DFT results

We ran HSE06@PBE on a 2D sheet of alpha-germanium(II) selenide (4-layer stack) and found that its calculated smallest direct gap is 1.368 eV. In the lab, GeSe (Pnma) shows a smallest direct gap of 1.52 eV (nanostructure, 4 layers, diffuse reflectance).